Calculated properties

DFT-LDA gives monoclinic HgMnSSe [Cm] a magnetization M of 0.0 μB/atom.

DFT-LDA gives cubic Ni2AgAl [Fm-3m] (remark: without LO-TO splitting) a maximum zone-center phonon frequency (no LO-TO splitting) of 283 cm-1.

DFT-LDA predicts that trigonal Sn3C2Ge [P3m1] (remark: doubtful: the k-mesh, or the interpolation on it, may be too coarse) has a DOS near E_F (about ±0.2 eV) of 0.242 states/eV per atom.

WC gives monoclinic In2Al4PAs5 [Cm] (remark: doubtful: it includes the strain energy of another functional's geometry) a formation energy per atom of -0.4 eV per atom.

PET-MAD-S 1.6 (machine-learned potential) predicts that tetragonal AuCu2AsSe4 [P-42m] has a bulk modulus B of 65 GPa.

rev-vdW-DF2 predicts that an ultrathin sheet of TaMoTe4 has a DOS near E_F (about ±0.2 eV) of 0.401 states/eV per atom.

DFT (PBEsol) gives orthorhombic Cu2NiSn [Cmcm] ((001) in-plane biaxial strain of +0.5%) a V/N of 14 Å³ per atom. In the lab, unstrained Cu2NiSn (Fm-3m) shows a volume of 13.26 Å³/atom (diffraction).

LDA (VWN) predicts that trigonal MoVSTe3 [P3m1] has a DOS near E_F (about ±0.2 eV) of 0.583 states/eV per atom, a degree of spin polarisation around E_F of -23.88 % and a highest spin magnetic moment among all atomic sites of 0.381 Bohr magnetons.

rev-vdW-DF2 predicts that Sn2OF2 [C2/m] (-1% biaxial strain in the (001) plane) has a V/N of 18 Å³ per atom. As measured, unstrained Sn2OF2 (C2/m) has a volume of 18.87 Å³/atom (diffraction).

DFT (PBE) predicts that tetragonal FeRu3Zn2Ge2 [I4mm] has a magnetization M of 0.3 μB/atom.

MACE-MPA-0 (machine-learned potential) predicts that monoclinic InAu7O4 [C2/m] has a formation energy per atom of -0.1 eV per atom.

DFT (PBE) predicts that CSi7 [R3] has a DOS near E_F (about ±0.2 eV) of 0.131 states/eV per atom.

PET-OMAD-S (machine-learned potential) gives B4 zinc oxide (at 4 GPa) a V/N of 12 Å³ per atom. In the lab, ZnO (P63mc) at ambient pressure shows a volume of 11.90 Å³/atom (293 K, diffraction).

r2SCAN meta-GGA gives monoclinic Nb4As3P [C2] ((010) in-plane biaxial strain of +1.6%) a maximum distance from Nb to its first-shell neighbors of 2.659 Å and an out-of-plane strain normal to (010) of -1.388 %.

PET-OMAD-S (machine-learned potential) predicts that monoclinic GeSi5 [C2/m] (-1% strain applied along the [001] axis) has a V/N of 20 Å³ per atom.

DFT (PBE) gives tetragonal PrLaMn4Si4 [P4/mmm] a V/N of 17 Å³ per atom.